## tetragonal CdNb2Se6 in P42/mnm
SevenNet-0 (machine-learned potential) results
E_f: -0.51 eV per atom

## rutile MnF2 in P42/mnm, (001)-plane biaxial strain: +1.2%
DFT-PBEsol results
remark: not the ground state; without LO-TO splitting
ω_max(Γ): 454 1/cm
lab value: unstrained MnF2 (P42/mnm): highest zone-centre phonon 476 cm⁻¹ (polarized Raman scattering at room temperature)

## SiP, ultrathin sheet, isotropic in-plane strain of +1%
HSE06@PBE results
electron affinity (EA): 3.70 eV

## orthorhombic Ag5CuSn2 in Pmm2
PET-OMAD-S (machine-learned potential) results
cell volume per atom: 17.4 Å³ per atom

## HfNbTi2O8 in P-4m2
DFT-PBEsol results
remark: doubtful
electronic density of states near the Fermi level (within about 0.4 eV): 0.345 states/eV per atom
spin polarization near E_F: 63.10 %

## rhombohedral RbLaS2 in R-3m, (10-10)-plane biaxial strain: -2.4%
DFT-r2SCAN results
static dielectric constant ε_0: 11.4

## monoclinic InGa6AlN8 in Cm, +3% [100] uniaxial strain
HSE06@PBE results
computed minimum direct energy gap: 2.499 eV

## RuCoNi3Al5 in Amm2
r2SCAN+rVV10 results
remark: doubtful: it includes the strain energy of another functional's geometry
E_f: -0.68 eV per atom